Computed values

According to GGA-PBEsol, the neutral v(I) defect in a sheet of BaBrI (36-atom cell) has a thickness between the outermost atoms of 3.659 Å, an average outward breathing displacement of the defect's nearest neighbours of 0.087 Å and a maximum host-atom displacement of 0.346 Å.
At the PBE+U level, Ti2N2O [Cmc21, orthorhombic] (remark: doubtful) shows a reciprocal of the direction-averaged inverse hole effective mass of 2.083 m_e.
At the MACE-MPA-0 (machine-learned potential) level, Cu2CaSi2(100) surface [I4/mmm, tetragonal] (6.1 Å film) shows a surface energy per unit area of 1.14 J m⁻².
At the GGA-PBE level, the As(Te) defect in Cs3TeF [Pm-3m, cubic] (1 in 7) shows a net spin magnetization integrated over the cell of 1 μB.
According to MACE-MPA-0 (machine-learned potential), ordered AlP0.5As0.5 [R3m, rhombohedral] has an average volume per atom of 21.9 A^3/atom.
According to rVV10, Ge2SbGaSe5 [P3m1] has a theoretical density of 5.477 g/cc, an average nearest-neighbor distance of 2.777 Å, an a of 4.005 Å, a c-axis lattice parameter of 15.97 Å and an average distance d_avg from Se to the 3 nearest atoms of 2.784 Å.
According to r²SCAN, Mo3Nb2(110) surface [I4/mmm, tetragonal] (6.7 Å film) has a theoretical VBM–CBM gap of 0.00 eV.
At the PBE+D3(BJ) level, a sheet of PtCdSb3 [I4mm] (1 layer) (remark: doubtful) shows a workfunction of 4.33 eV.
According to DFT-LDA, the neutral v(Mo) defect in molybdenum phosphide [P3m1, trigonal] (36-atom cell, P-rich) (remark: doubtful: it includes the strain energy of another functional's geometry) has a ΔEf of 1.16 eV.
At the PBE+D3(BJ) level, a sheet of indium monosulfide [C2/m, monoclinic] (1 layer) shows an EA of 3.73 eV.
According to GGA-PBEsol, the Ge(Al) defect (next to 6 Al and 6 Zn) in Al5Zn2 [C2/m, monoclinic] (10% Ge) has an electronic density of states near the Fermi level (within about 0.4 eV) of 0.371 states/eV per atom.
At the PET-OMat-S (machine-learned potential) level, CoWP [Pnma] shows an enthalpy of formation of -0.45 eV per atom.
According to PET-MAD-S 1.6 (machine-learned potential), InC [P63/mmc, hexagonal] has an average volume per atom of 16.0 A^3/atom.
Experimentally, CaSnO3 (Pnma) has a bulk modulus of 167.2 GPa (powder, ultrasonic interferometry). At the GGA-PBE level, CaSnO3 [R-3] shows a B0 of 121 GPa.
As measured, NbC (cubic, Fm-3m) has a density of 7.82 g/cm³ (298 K). According to GGA-PBEsol, NbC [P63/mmc] has an a of 3.090 Å, a c-axis lattice parameter of 5.290 Å, a theoretical density of 7.966 g/cc, an average nearest-neighbor distance of 2.221 Å and a smallest interatomic separation of 2.221 Å.
According to PET-OMat-S (machine-learned potential), Sc8AlYN10 [Cmmm, orthorhombic] has a GH of 144.9 GPa, a modulus of elasticity (Hill average) of 346.6 GPa, a maximum zone-centre vibrational frequency of the computational cell of 629.9 1/cm, an YSc4N5–AlSc4N5 mixing energy (I4/mmm endmembers as reference) of 23.33 meV atom⁻¹, a Poisson's ratio νH in the Hill approximation of 0.196 and a longitudinal sound velocity vl (polycrystalline) of 9.344 km s⁻¹.
According to r²SCAN, ordered Al0.25In0.75P [P-43m, cubic] has a B0 of 74 GPa.
At the HSE level, the Al(Sn) defect (site 1 of 3) in ordered Sn0.5Si0.5C [P3m1, trigonal] (1 in 9) (remark: doubtful) shows a net spin magnetization integrated over the cell of 0.000 μB and a maximum atom-resolved spin moment of 0.000 μB.
Experiment gives undoped Si3N4 (cubic spinel, Fd-3m) a band gap of 4.8 eV (powder, soft X-ray absorption and emission spectroscopy). At the GGA-PBE level, the neutral v(N) defect in willemite-II silicon nitride (28-atom cell) shows a theoretical widest gap in the density of states around EF of 1.816 eV and a theoretical occupied-unoccupied gap of 0.000 eV.
According to PET-OMAD-S (machine-learned potential), TlCu2Se2(101) surface [I4/mmm, tetragonal] (3.7 Å film) has a surface energy per unit area of 0.37 J m⁻².
At the PBE+D3(BJ) level, a sheet of AlInSe2Te [Cm, monoclinic] (2 layers) shows an energy of cleavage of 0.32 J m⁻².
According to GGA-PBEsol, the Hf(Sr) defect in Ag2Sr [Imma, orthorhombic] (1 in 8) has a substitution energy of 2.30 eV.
At the HSE06@PBE level, ordered Rb0.5Na0.5LiO(100) surface [Pmn21, orthorhombic] (6.9 Å film) shows an EA of 1.35 eV.
At the GGA-PBEsol level, the Si(Al) defect in AlScInYO6 [R3, rhombohedral] (1 in 4) (remark: doubtful) shows a net spin magnetization integrated over the cell of 0.366 μB and a maximum atom-resolved spin moment of 0.013 μB.